1. Zr3Bi2Sb in Cmcm, no. 63, under uniaxial strain of -4.5% in the [010] direction: DFT (r2SCAN) longest distance from Bi to its first shell of neighbours 3.285 Å, mean transverse strain 1.108 %
2. Y2Al3Si2 in C2/m, no. 12: DFT (LDA) volume 18.1 Å³ per atom; vs lab value: volume = 19.11 Å³/atom (293 K, diffraction)
3. Rb3NbTe4 in I-43m, no. 217: DFT (r2SCAN) formation energy -0.99 eV per atom
4. RbMnCl3 in Pm-3m: DSH magnetic moment 0.00 μB per atom
5. moganite (SiO2), under uniaxial strain of +1.5% in the [100] direction: DFT (r2SCAN) electron effective mass 0.50 electron masses; vs lab value: SiO2 (amorphous): electron mass = 0.5 m_e (film, tunnelling effective mass, thermally grown thin oxide, Fowler-Nordheim tunnelling)
6. NaTiSe2 in C2/c, no. 15: DFT (r2SCAN) (remark: doubtful: the gap is so narrow that the bands may be inverted) hole mass (harmonic mean over directions) 0.897 m_e
7. Ca2CuF8 in C2/m, no. 12: SevenNet-0 (machine-learned potential) formation energy -2.61 eV per atom
8. CoNiCu in P3m1, no. 156: vdW-DF-cx density of states within about 0.2 eV of the Fermi level 1.082 states/eV per atom, mean Fermi velocity 2.980 10⁵ m/s, spin polarisation near the Fermi level -67.50 %, largest spin moment on one atom 1.569 μB